Simulation summary

TiCu$_{2}$Sb [P4/mmm] / HISS / V/N: 15 Å³/atom
Cu$_{2}$CdSnSTe$_{3}$ [Cm], under an applied pressure of 2 GPa / DFT (LDA) / density of states N(E) averaged over approximately E$_{F}$ ± 0.2 eV: 0.045 states/eV per atom
MoSi$_{2}$C$_{3}$ [P3m1] / MS2 / density of states N(E) averaged over approximately E$_{F}$ ± 0.2 eV: 0.225 states/eV per atom
CaPtSiGe$_{2}$ [I4mm] / HISS / V/N: 19 Å³/atom
chalcopyrite CdGeP$_{2}$, (110) biaxial strain, ε$_{∥}$ = -3%, ε$_{⊥}$ = 0 / HISS / calculated minimum direct energy gap: 1.982 eV / strain energy E$_{s}$: 25.80 meV per atom / average in-plane stress (σ$_{xx}$ + σ$_{yy}$)/2 (tensile > 0): -6.623 GPa [expt.: unstrained CdGeP2 (I-42d): band gap = 1.8 eV]
SbF3 [Ama2], at 2 GPa / r²SCAN+D3(BJ) (remark: without LO-TO splitting) / highest phonon wavenumber at q = 0 (without LO–TO splitting): 572 cm-1
alpha-AuO$_{2}$F$_{6}$, under an applied pressure of 4 GPa / PBEsol+SOC / largest atomic spin magnetic moment: 0.421 μ_B / largest single-atom μ$_{orb}$ (magnitude): 0.002 μ_B
ordered Mg$_{0.25}$Cd$_{0.75}$Se$_{0.25}$Te$_{0.75}$ [P3m1] / DFT-HSE06 / formation energy per atom: -0.7 eV/atom
V$_{2}$InN [P6$_{3}$/mmc] / DFT-r2SCAN / formation energy per atom: -0.7 eV/atom
Pt3In [P63/mmc] / DFT-PBEsol / V/N: 16 Å³/atom [expt.: Pt3In (Pm-3m): volume = 15.86 Å³/atom (diffraction)]
ordered YHf$_{0.75}$Zr$_{0.25}$Bi [C2/m] / DFT-r2SCAN (remark: without LO-TO splitting) / highest phonon wavenumber at q = 0 (without LO–TO splitting): 197 cm-1
ordered In$_{0.75}$Al$_{0.25}$P [P$\bar{4}$m2] / DFT-HSE06 / calculated minimum direct energy gap: 1.906 eV [expt.: In0.75Al0.25P (alloy, P63mc): band gap = 2.05 eV (nanostructure, 300 K, cathodoluminescence)]
TiO$_{2}$-II [Pbcn], under +5.4% shear between [001] and [100] / r²SCAN+D3(BJ)-ATM / lowest zone-center optical phonon frequency (negative if imaginary): 147.2 cm-1 / average ε$_{∞}$: 6.715 / directionally averaged long-wavelength refractive index: 2.591 [expt.: unstrained TiO2 (phase not stated): refractive index = 2.7; unstrained TiO2 (rutile, P42/mnm): electronic permittivity = 7.37 (weighted mean over directions)]
NaLiTeO$_{4}$ [I$\bar{4}$], [110] axis strained uniaxially by +1.6% / revTPSS / calculated minimum direct energy gap: 3.492 eV
SrAl$_{2}$S$_{4}$ [I422] / HISS / bulk modulus B$_{0}$: 40 GPa
SrBaCu2As2 [P-3m1] / PBEsol+SOC / density of states N(E) averaged over approximately E$_{F}$ ± 0.2 eV: 0.160 states/eV per atom